DFT results

compound; symmetry; case; functional; volume [Å³/atom]; experiment
In3AlSbN3; Pmm2; -; HSE12+SOC; 17.7; -
SiSe2; Ibam; -; HSE06+D3; 30.0; volume 28.25 Å³/atom (diffraction)
AgAl; P213; -; r2SCAN; 16.6; AgAl (R-3m): volume 17.18 Å³/atom (diffraction)
SrAgGe3; Fmm2; -; TM; 21.3; -
A15 Mo3Ge; Pm-3n; -; HSE06; 14.8; -
ordered Ge0.5Si0.5C; P-6m2; +0.5% uniaxial strain along [11-20]; r²SCAN+D3(BJ); 15.0; -
Ni3Sb; I4/mmm; -; HSE06; 12.5; Ni3Sb (Pmmn): volume 13.02 Å³/atom (diffraction)
Bi2SbAsSe2Te4; Pm; -; optB86b-vdW; 30.8; -
CsPS3; Immm; -; PBEsol; 29.9; -
Ti10CdIn; C2/m; -1% uniaxial strain along [100]; r²SCAN+rVV10; 17.5; -
TaNbAsBi; Pmm2; -; WC; 19.9; -
RbI; P6_3/mmc; -; HSE06; 51.7; RbI (Fm-3m): volume 49.21 Å³/atom (diffraction)
SnPbYI7; Cm; -; r2SCAN; 42.5; -
LaYPtGe; Amm2; -; HSE06; 24.7; -
In5N2PSb2; Imm2; -; PBEsol; 23.3; -
AuAgIn4; P4/mmm; -; MACE-MPA-0 (machine-learned potential); 25.1; -